We ran DFT (PBE) on Sr2Zn2Sb3As (I4mm) and found that its mean atomic volume is 27 Å^3/atom.
When Cu1 Ni2 S4 (Fd3̄m, #227) is calculated with r2SCAN+rVV10, the mean atomic volume is 15 Å^3/atom.
When Mn2 Os1 (I4/mmm, #139) is calculated with r2SCAN meta-GGA, the mean atomic volume is 14 Å^3/atom.
We ran r2SCAN meta-GGA on Ba3 O9 Sc4 (I4/mmm, #139) and found that its mean atomic volume is 15 Å^3/atom.
When Hg1 O2 Sr1 (P6₃/mmc, #194) is calculated with r2SCAN meta-GGA, the mean atomic volume is 20 Å^3/atom. Measurements on Hg1 O2 Sr1 (P3221) find a volume of 20.14 Å³/atom (diffraction).
We ran r2SCAN+rVV10 on ordered K₀.₅Na₀.₅Cl (R3̄m, #166) and found that its mean atomic volume is 26 Å^3/atom.
When Mg5Mn2O8 (Immm) is calculated with PBE+U, the mean atomic volume is 10 Å^3/atom.
When Bi2O3 (P-421c) is calculated with r2SCAN meta-GGA, the mean atomic volume is 17 Å^3/atom. As measured, it has a volume of 16.88 Å³/atom (diffraction).
When Eu1 O6 Sr1 Zr2 (Cmmm, #65) is calculated with r2SCAN meta-GGA, the mean atomic volume is 14 Å^3/atom.
We ran r2SCAN+rVV10 on As1 Si1 Ti1 (C2/m, #12) and found that its mean atomic volume is 16 Å^3/atom.
When Ba4 Fe1 O5 (Cmcm, #63) is calculated with PBE+U, the mean atomic volume is 20 Å^3/atom.
When NaClO₄·H₂O (Pna2₁, #33) is calculated with r2SCAN+rVV10, the mean atomic volume is 12 Å^3/atom. Experimentally, NaH2ClO5 (C2/c) has a volume of 12.36 Å³/atom (diffraction).
When In4Hf3O12 (R3) is calculated with r2SCAN meta-GGA, the mean atomic volume is 12 Å^3/atom.
We ran DFT (PBE) on I (I4/mmm) and found that its mean atomic volume is 48 Å^3/atom. When I (Cmce) is measured, the volume is 41.15 Å³/atom (100 K, diffraction).
When LiGeI3 (P3m1) is calculated with r2SCAN+rVV10, the mean atomic volume is 34 Å^3/atom.
When Li2 O4 Pb1 Rb2 (C2/m, #12) is calculated with r2SCAN meta-GGA, the mean atomic volume is 14 Å^3/atom.